When Sr3CrTa2O9 (space group P-3m1) is calculated with HSE, the theoretical E_gap is 0.00 eV.

We ran r2SCAN+rVV10 on platinum(IV) sulfate (Pt(SO4)2) (space group P21/c) and found that its saturation magnetic polarisation Js is 0.081 T.

When NiPdSn4 (space group P4/mmm) is calculated with r²SCAN (remark: metallic, and in good metals electrons carry most of the heat), the electronic thermal conductivity κe at 300 K estimated using the Wiedemann-Franz law is 64 W/m·K, the B/G ratio is 3.08, the vl is 3.99 km/s, the speed of sound (transverse waves) is 1.90 km/s, the average sound velocity is 2.13 km/s, the T_Debye is 229 K and the minimum lattice thermal conductivity κ_min is 0.56 W/m·K.

We ran r²SCAN on SrZn4Si2 (space group Cmmm) and found that its absorption cross section per particle volume (C_abs/V) for a small sphere immersed in water, 400 to 700 nm is 8.6 μm²/μm³ and its absorption cross section per particle volume (C_abs/V) for a small sphere immersed in water, 700 to 1350 nm is 5.3 μm²/μm³.

In the lab, Pr2CuO4 (I4/mmm) shows a bulk modulus of 165 GPa (powder, 30 K, X-ray diffraction under pressure). We ran r²SCAN on Pr2CuO4 (space group Cmce) and found that its shear modulus G is 65.3 GPa, its Young's modulus is 170 GPa, its transverse contraction ratio is 0.30, its D_calc is 7.30 g cm⁻³, its B is 138 GPa and its universal anisotropic index is 0.62.

When Ca3FeRhO6 (space group R-3c) is calculated with r2SCAN+U, the energy separation to the next valence band of the same spin is 0.00 eV.

We ran r2SCAN+U on MnIn2TiO6 (space group R3) and found that its net magnetic moment μ is 0.50 Bohr magnetons per atom.

We ran r²SCAN on Li3MnPtO6 (space group C2) and found that its density of states at the Fermi level with spin-orbit coupling is 0.23 per eV per atom and its cohesive energy with SOC is 4.40 eV/atom.